Calculated properties

1. MgCd₃Te₄ (Pmm2): hybrid DFT (HSE06) calculated smallest direct gap 1.888 eV
2. Hf₃Pt₃Ge₂C (I4̄m2): DFT (PBEsol) bulk modulus 166 GPa
3. Fe₃GaAl₂ (P4/mmm): hybrid DFT (HSE06) (remark: doubtful: it relaxed to a cell whose proportions differ from the given one's by over 8%) volume 14 Å³ per atom
4. SrAg₅ (F4̄3m): DFT (PBEsol) volume 20 Å³ per atom [experimental value: SrAg5 (P6/mmm): volume = 21.47 Å³/atom (diffraction)]
5. W₃Co (Pm3̄n), on the lattice of V3Co: hybrid DFT (HSE06) calculated band gap 0.0 eV
6. SrTiV2O8 (P-3m1): DFT (r2SCAN) volume 15 Å³ per atom
7. W2InGaO8 (Imm2), at 1.5 GPa: hybrid DFT (HSE06) density of states within about 0.4 eV of the Fermi level 0.300 states/eV per atom
8. Mg₅ZnO₆ (P3̄m1), +1.5% biaxial strain in the (0001) plane: DFT (PBEsol) energy relative to the unstrained cell 4.616 meV/atom, mean in-plane stress, positive in tension 5.421 GPa
9. Ga₄AlN₅ (Imm2): r²SCAN0 calculated band gap 4.4 eV [experimental value: Al0.2Ga0.8N (alloy, wurtzite, P63mc): band gap = 3.88 eV (film, 295 K, optical transmission)]
10. GaAuBi₂ (R3m): rSCAN density of states within about 0.2 eV of the Fermi level 0.506 states/eV per atom, mean Fermi velocity 6.171 10⁵ m/s
11. Mg₂ScAl₃O₈ (R3̄m): DFT (PBEsol) transverse speed of sound in a polycrystal 5.041 km/s, elastic Debye temperature 773.9 K
12. layered perovskite Rb₂MgF₄, +1% uniaxial strain along [100]: MACE-MPA-0 (machine-learned potential) lowest optical phonon at the zone centre (negative if imaginary) 75.04 cm⁻¹
13. Na₂Sc₂SeTe₃ (C2): DFT-LDA calculated smallest direct gap 1.809 eV
14. Sn₃PtS₆Se₂ (P3m1), +2.4% uniaxial strain along [11-20]: r²SCAN+D3(BJ) (remark: without LO-TO splitting) highest zone-center phonon frequency 353 cm⁻¹
15. InGa3Al3N7 (R3m): DFT (PBEsol) formation energy -0.8 eV per atom
16. AsSeCl (P6₃mc): GAM (remark: doubtful) mean electronic relative permittivity 9.501, long-wavelength refractive index (mean over directions) 3.082
17. La₃Cd (Pm3̄m): DFT (r2SCAN) volume 33 Å³ per atom
18. In2Ga3P3As2 (R3m): MACE-MPA-0 (machine-learned potential) elastic constant C44 26.22 GPa, Poisson's ratio (Hill average) 0.299, Vickers hardness (empirical estimate) 4.566 GPa, longitudinal speed of sound in a polycrystal 4.761 km/s, transverse speed of sound in a polycrystal 2.548 km/s, elastic Debye temperature 292.5 K
19. ZrMoN (P4/nmm): DFT (r2SCAN) lattice constant a 3.217 Å, lattice constant c 7.804 Å, density 8.273 g/cm³, mean distance to the nearest neighbour 2.220 Å, shortest distance from N to its first shell of neighbours 2.194 Å, longest distance from N to its first shell of neighbours 2.281 Å
20. InAlPSb (Pmm2): DFT-LDA calculated band gap 0.2 eV
21. ZrNiCuSi2 (I-4m2), +1.2% uniaxial strain along [100]: DFT (PBEsol) volume 14 Å³ per atom
22. Ti₃Cu₂Zn (P4/mmm): DFT (PBEsol) bulk modulus 137 GPa
23. In₂Al₂P₃As (R3m): DFT (r2SCAN) volume 24 Å³ per atom
24. Sc₂Te (P4/nmm): MACE-MPA-0 (machine-learned potential) formation energy -0.7 eV per atom
25. MgAl₂TiO₆ (R3), -3.6% uniaxial strain along [0001]: GW (G0W0 from HSE06) calculated band gap 6.2 eV
26. Mg₃CdZn₄S₈ (P3m1): DFT (PBEsol) calculated smallest direct gap 1.708 eV
27. YCu₃Ge (P4mm): hybrid DFT (HSE06) density of states within about 0.2 eV of the Fermi level 0.328 states/eV per atom
28. YScC (P2/m), +0.8% uniaxial strain along [010]: DFT (r2SCAN) density of states within about 0.2 eV of the Fermi level 0.768 states/eV per atom, energy relative to the unstrained cell 0.609 meV/atom, uniaxial stress, positive in tension 1.170 GPa
29. Sr₂Ta₂O₇ (Cmcm): DFT (r2SCAN) longest distance from Sr to its first shell of neighbours 2.856 Å
30. SnGeSi (C2/m), -2.4% biaxial strain in the (100) plane: DFT (r2SCAN) energy relative to the unstrained cell 14.08 meV/atom, mean in-plane stress, positive in tension -3.757 GPa
31. Tl₂PbI₄ (C2/m): DFT (r2SCAN) volume 44 Å³ per atom
32. In₂AlGaPAs₃ (Cm): rSCAN calculated smallest direct gap 0.950 eV